Simulation summary

Q: What does SCAN give for ScPt5 (space group P6/mmm, No. 191) (remark: doubtful: it includes the strain energy of another functional's geometry)?
A: The heat of formation is -0.6 eV per atom.

Task: estimate the r²SCAN result for a (010)-oriented surface of MgBeCd2Te4 (space group Cm, No. 8) (11.0 Å slab).
Answer: surface energy per unit area 0.3 J/m2

Q: What does GGA-PBEsol give for GdNiPd3In (space group R3m, No. 160)?
A: The mass density is 10.74 g cm⁻³, the mean NN distance is 2.690 Å, the unit-cell edge length a is 5.316 Å, the unit-cell parameter c is 12.32 Å, the average nearest-neighbor distance around Ni (CN = 6) is 2.564 Å and the average nearest-neighbor distance around Pd (CN = 6) is 2.626 Å.

Task: estimate the GGA-PBEsol result for a (010)-oriented surface of AlSb (space group Cm, No. 8) (9.6 Å slab).
Answer: work function 4.3 eV
Experiment gives AlSb (zincblende, F-43m) a work function of 4.86 eV.

Q: What does GGA-PBEsol give for Co2Zn2SnGe (space group Amm2)?
A: The DOS near EF (about ±0.4 eV) is 0.622 states/eV per atom.

Q: What does r²SCAN+rVV10 give for Zr substituting for Nb in NbVO5 (space group Pnma) (1 in 4)?
A: The substitution energy E_sub is 0.4 eV.

Q: What does r²SCAN+rVV10 give for substitutional As on the O site (As_O) (site 3 of 3) in Ba2LaRuO6 (space group P-1, No. 2) (1/18 substitution) (remark: not the ground state)?
A: The substitution energy E_sub is 5.7 eV.

Task: estimate the vdW-DF-cx result for the (11-20) surface of CoPdGe2Si2 (space group R3m) (7.9 Å film).
Answer: work function 4.8 eV

Q: What does HSE give for substitutional Co on the Pt site (Co_Pt) in fluorite-type PtIn2 (1/8 substitution)?
A: The DOS near EF (about ±0.4 eV) is 0.370 states/eV per atom.

Task: estimate the HSE result for Sc6InGa (space group P4/mmm, No. 123).
Answer: DOS near EF (about ±0.4 eV) 1.160 states/eV per atom

Task: estimate the M11 result for a neutral vacancy on the W sublattice (V_W) (site 1 of 3) in W2Se3Te (space group P-6m2, No. 187) (36-atom host supercell) (remark: doubtful: the moment doesn't fit the electron count, so bands are partly filled on this k-mesh).
Answer: theoretical HOMO-LUMO energy gap ΔEHL 0.000 eV, total magnetic moment per cell 1.778 μB and highest spin moment of any atom 0.408 μB

Task: estimate the mBEEF result for substitutional Ge on the As site (Ge_As) in Rb2NaAs (space group P63/mmc, No. 194) (1/8 substitution).
Answer: total magnetic moment per cell 1 μB and highest spin moment of any atom 0.238 μB

Q: What does r²SCAN+rVV10 give for a (010)-oriented surface of Be2ZnTe3 (space group Cc, No. 9) (18.3 Å slab)?
A: The valence band maximum below the vacuum level is 5.4 eV.

Task: estimate the r²SCAN result for Y2Ga2Se (space group C2/m, No. 12).
Answer: DOS near EF (about ±0.4 eV) 0.212 states/eV per atom

Q: What does HSE give for a (0001)-oriented surface of Mg2RuIn (space group P63/mmc, No. 194) (4.2 Å slab) (remark: doubtful: it includes the strain energy of another functional's geometry)?
A: The surface energy per unit area is 1.0 J/m2.

Q: What does r²SCAN+SOC give for TaPdZn2 (space group P4/mmm, No. 123)?
A: The DOS near EF (about ±0.4 eV) is 0.407 states/eV per atom.

Q: What does HSE give for a (11-20)-oriented surface of AuSnAs (space group P3m1, No. 156) (9.8 Å slab)?
A: The DOS near EF (about ±0.2 eV) is 0.467 states/eV per atom.

Task: estimate the HSE result for In6AsSb5 (space group Amm2, No. 38).
Answer: DOS near EF (about ±0.4 eV) 0.270 states/eV per atom

Q: What does r²SCAN+SOC give for a neutral Se vacancy (site 1 of 5) in NbW3Se5Te3 (space group Cm) (24-atom cell)?
A: The DOS near EF (about ±0.4 eV) is 0.262 states/eV per atom.

Q: What does HSE give for MnCo2Se6 (space group C2/m, No. 12)?
A: The DOS near EF (about ±0.2 eV) is 0.310 states/eV per atom, the near-EF spin polarization is 1.46 % and the highest spin moment of any atom is 3.617 μB.

Task: estimate the SevenNet-l3i5 (machine-learned potential) result for In (space group P4132, No. 213).
Answer: volume 28 Å3/atom
Experimentally, In (I4/mmm) has a volume of 25.49 Å³/atom (diffraction).

Task: estimate the GGA-PBEsol result for Zr2NiGe2 (space group C2/m) (remark: without LO-TO splitting).
Answer: highest optical phonon frequency at Γ 311 1/cm

Q: What does PET-OMat-S (machine-learned potential) give for Ca2Cu8Sb3As (space group Amm2, No. 38)?
A: The heat of formation is -0.3 eV per atom.

Q: What does SevenNet-l3i5 (machine-learned potential) give for a neutral Ag vacancy in AgRhF4 (space group C2/c) (24-atom cell, from the pure elements) (remark: doubtful: it relaxed to a cell whose proportions differ from the given one's by over 8%)?
A: The formation energy E_f is 0.6 eV.

Q: What does r²SCAN+SOC give for a neutral N interstitial in cubic Laves phase LaAl2 (space group Fd-3m) (24-atom cell, Al-rich) (remark: doubtful)?
A: The formation energy E_f is -0.9 eV.

Task: estimate the HSE result for substitutional Al on the B site (Al_B) in HfB2 (space group P-3m1, No. 164) (1/36 substitution).
Answer: substitution energy E_sub 3.8 eV

Q: What does PBEsol+D3(BJ) give for a neutral vacancy on the Sb sublattice (V_Sb) (site 1 of 7) in InGa6Sb7 (space group P1, No. 1) (pure-element reservoirs, 28-atom supercell) (remark: doubtful: it includes the strain energy of another functional's geometry)?
A: The formation energy E_f is 2.8 eV.

Q: What does HSE give for a (100)-oriented film of YIr2P2 (~8 Å thick, indexed on the ordered crystal's axes, outermost Ir replaced by Rh)?
A: The DOS near EF (about ±0.2 eV) is 0.240 states/eV per atom.

Q: What does PBEsol+DMFT give for the (001) surface of NbIr2 (space group I41/amd) (6.0 Å film)?
A: The largest local d moment surviving at long times in the paramagnet is 0.119 μB, the maximum instantaneous local moment of a d shell is 1.715 μB and the effective mass enhancement is 1.039.

Task: estimate the r²SCAN result for SrTl2P2 (space group C2/m, No. 12).
Answer: volume 28 Å3/atom

Q: What does MS-PBEl give for a (110)-oriented film of CoPtCuAl5 (~8 Å thick) (remark: doubtful)?
A: The work function is 4.6 eV.

Q: What does HSE give for the (11-20) surface of KLiMnCl6 (space group P312) (6.2 Å film)?
A: The highest spin moment of any atom is 3.774 μB.